Calculated properties

According to DFT-LDA, Sb substituting for Ta in Ta4N5 (space group I4/m) (25% Sb) has a density of states within about 0.4 eV of the Fermi energy of 0.262 states/eV per atom.

According to HSE06 hybrid DFT, Y2Au4ZnGa3 (space group C222) has a density of states within about 0.4 eV of the Fermi energy of 0.388 states/eV per atom.

At the r2SCAN meta-GGA level, Zn4In4GaGe3 (space group P1) shows a density of states within about 0.4 eV of the Fermi energy of 0.334 states/eV per atom.

At the WC level, a neutral vacant platinum site (VPt) in PtSTe (space group P2_1/m) (24-atom host supercell, chemical potentials taken from the elemental phases) shows an E_form of 1.96 eV.

According to DFT (PBEsol), HfNbCN (space group P3m1) has a density of states within about 0.4 eV of the Fermi energy of 0.330 states/eV per atom.

According to DFT-LDA, InAl2PSb2 (11-20) (space group P3m1) (d_slab = 6.4 Å) has a surface energy of 0.63 J/m^2.

According to r2SCAN meta-GGA, substitutional cadmium on the aluminum site (CdAl) (13-fold site) in TiFe2Al5 (space group I4/mmm) (1 out of 20) has a lattice parameter a of 3.861 angstrom, a unit-cell parameter c of 15.35 angstrom, a ⟨dNN⟩ (dopant site, 13-fold coordination) of 2.832 angstrom and a relative change in volume per atom of 1.401 %.

At the r2SCAN meta-GGA level, RbNiInCl6 (11-20) (space group P312) (d_slab = 12.7 Å) shows a conduction band minimum below the vacuum level of 4.96 eV.

At the MACE-MPA-0 (machine-learned potential) level, MoNi2 (001) (space group I4/mmm) (d_slab = 5.4 Å) shows a surface energy of 2.34 J/m^2.

According to r2SCAN meta-GGA, a film with its surfaces parallel to the (010) planes of Ni5Al (thickness ≈ 11 Å, indexed as {110} in the underlying cubic cell) (remark: doubtful) has an E_vac − EF of 4.41 eV.

According to DFT (PBEsol), substitutional bismuth on the germanium site (BiGe) in wurtzite-stannite Cu2CdGeS4 (space group Pmn2_1) (1 out of 4) has a substitution energy of 1.47 eV.

According to HSEsol, beta-MgMoO4 (space group C2/m) has a theoretical largest gap near EF of 5.351 eV and a theoretical E_gap (HOMO-LUMO) of 5.351 eV. In experiments on it, the optical gap is 4.97 eV (the energy at which the edge's Urbach tails converge, from 100 to 500 K, by optical absorption, on a single crystal).